Calculated properties

Task: estimate the HSE result for Rb3TeO4F (P-43m).
Answer: calculated Eg^dir 5.10 eV

Task: estimate the HSE result for tetragonal Na2MgH4 (I4/mmm).
Answer: calculated Eg^dir 5.09 eV

Task: estimate the HSE result for spinel MgRh2O4 (Fd-3m).
Answer: calculated Eg^dir 3.10 eV

Experimentally, LaWN3 (R3c) has a smallest direct gap of 2.2 eV (powder) and a band gap of 1.2 eV (powder).
Q: What does HSE give for orthorhombic LaWN3 (Pna21)?
A: The calculated Eg^dir is 1.46 eV and the calculated Eg (with SOC) is 1.44 eV.

Q: What does r2SCAN+rVV10 give for Ca5MgP4 (Pmn21)?
A: The calculated Eg^dir is 1.76 eV.

Task: estimate the HSE result for NaAlSi2C3 (P63/mmc).
Answer: calculated Eg^dir 3.67 eV

Q: What does HSE give for Si2SBr2 (C2/m)?
A: The calculated Eg^dir is 1.71 eV.

Task: estimate the HSE result for rhombohedral SrSnN2 (R-3m).
Answer: calculated Eg^dir 2.29 eV and density 6.83 g/cm^3

Q: What does HSE give for orthorhombic CsCuCl2 (Cmcm)?
A: The calculated Eg^dir is 3.50 eV.

Q: What does HSE give for SnP2S6 (R3)?
A: The calculated Eg^dir is 2.52 eV, the density is 2.64 g/cm^3 and the energy relative to competing phases is -27 meV per atom.

Q: What does HSE give for orthorhombic W2O3(BO3)2 (Pba2)?
A: The calculated Eg^dir is 3.92 eV.

Task: estimate the HSE result for hexagonal B2S3 (P-6c2).
Answer: calculated Eg^dir 2.77 eV

Q: What does HSE give for orthorhombic ordered Rb0.5K0.5AuI2 (I222)?
A: The calculated Eg^dir is 3.55 eV and the calculated Eg (with SOC) is 3.02 eV.

Task: estimate the HSE06+D3 result for triclinic Hg2HfCl6 (P-1).
Answer: calculated Eg^dir 3.19 eV, density 5.72 g/cm^3 and energy relative to competing phases 13 meV per atom

Task: estimate the HSE result for NiP8 (C2/m).
Answer: calculated Eg^dir 1.35 eV

Q: What does HSE give for SrTeI (P21/c)?
A: The calculated Eg^dir is 1.60 eV.

Task: estimate the r²SCAN result for trigonal Li2HfN2 (P-3m1).
Answer: calculated Eg^dir 3.12 eV

Task: estimate the HSE result for tetragonal CsKO (P4/nmm).
Answer: calculated Eg^dir 2.89 eV

Q: What does r²SCAN give for Na3Y(BO3)2 (P21/c)?
A: The calculated Eg^dir is 4.27 eV.

Task: estimate the HSE result for stibioclaudetite (SbAsO3).
Answer: calculated Eg^dir 4.65 eV and calculated Eg (with SOC) 4.51 eV

Task: estimate the HSE result for orthorhombic Pb6Sb6S17 (P21212).
Answer: calculated Eg^dir 1.58 eV

Task: estimate the HSE result for alpha-Tl2TeO3 (Pban).
Answer: calculated Eg^dir 2.48 eV

Task: estimate the HSE result for Pb2(BO3)F (P1).
Answer: calculated Eg^dir 4.25 eV and calculated Eg (with SOC) 3.87 eV

Task: estimate the HSE result for monoclinic RbCuH2 (C2/c).
Answer: calculated Eg^dir 2.65 eV

Task: estimate the HSE result for Ca6SiN2Se (R32).
Answer: calculated Eg^dir 1.05 eV, density 2.88 g/cm^3 and energy relative to competing phases -6 meV per atom

Q: What does HSE give for orthorhombic K2TeI2Cl4 (Pnnm)?
A: The calculated Eg^dir is 2.49 eV.

Q: What does HSE give for Li2PdF6 (P-31m)?
A: The calculated Eg^dir is 4.07 eV.

Task: estimate the HSE result for monoclinic LaBr4O2(ClO2) (Pc).
Answer: calculated Eg^dir 2.78 eV

Task: estimate the HSE result for tetragonal CaZn3O4 (I-42m).
Answer: calculated Eg^dir 3.15 eV and density 4.76 g/cm^3

Q: What does HSE give for LuAuTe2 (P-421m)?
A: The calculated Eg^dir is 0.89 eV.

Task: estimate the HSE result for monoclinic RbTl2BSe3 (P21/c).
Answer: calculated Eg^dir 2.61 eV

Q: What does r2SCAN+rVV10 give for triclinic ordered Cs0.5Na0.5BSe3 (P1)?
A: The calculated Eg^dir is 1.74 eV.